SnPb$_2$SiGe$_4$ (#38), -0.75% biaxial strain in the (010) plane by PBE → energy relative to the unstrained cell 0.933 meV/atom, mean in-plane stress, positive in tension -0.693 GPa
CaTiO$_3$ (#221), on the lattice of CaZrO3 by PBE → calculated smallest direct gap 2.045 eV [measured: unstrained CaTiO3 (orthorhombic perovskite, Pnma): smallest direct gap = 3.5 eV (Gamma-Gamma, approximate)]
ScPb2NbO6 (Pmm2) by LDA (remark: without LO-TO splitting) → highest zone-center phonon frequency 757 cm⁻¹
InAgO (F-43m) by SevenNet-0 (machine-learned potential) → formation energy -0.13 eV per atom
TaNbSe5 (Cm) by LDA → hole mass (harmonic mean over directions) 1.115 m_e
stannite Cu$_2$MnSnS$_4$ (#121) by RPBE → net magnetic moment 0.61 μB per atom [measured: saturation moment per atom = 0.5875 μB (in a saturating field, 1.4 K, vibrating-sample magnetometry)]
Sc2CdS4 (Fd-3m), on the lattice of Lu2CdS4 by LDA → hole mass (harmonic mean over directions) 0.406 m_e
GaSe, sheet by LAK (remark: without LO-TO splitting) → highest zone-center phonon frequency 321 cm⁻¹
PdPtZn$_2$ (#123) by SevenNet-0 (machine-learned potential) → lowest optical phonon at the zone centre (negative if imaginary) 81.20 cm⁻¹
MoTe2, sheet by AM05 → ionization potential 4.79 eV
SnMgS$_2$ (#187) by rev-vdW-DF2 → volume 29.8 Å³ per atom
WMoSe4, sheet, +2.4% uniaxial strain along a shortest lattice vector by GFN1-xTB (tight binding) → energy relative to the unstrained cell 4.839 meV/atom, uniaxial stress, positive in tension 1.962 N/m
WS$_2$, two-dimensional structure by HSE06 → calculated band gap 2.47 eV
ordered Al₀.₅In₀.₅GaO₃ (No. 164) by PBEsol → mean electron effective mass 0.24 electron masses
Mg$_2$PbBr$_6$, two-dimensional structure by PBEsol → ionization potential 6.76 eV
Al$_8$P$_3$As$_5$ (#38) by GFN1-xTB (tight binding) → lowest optical phonon at the zone centre (negative if imaginary) 56.18 cm⁻¹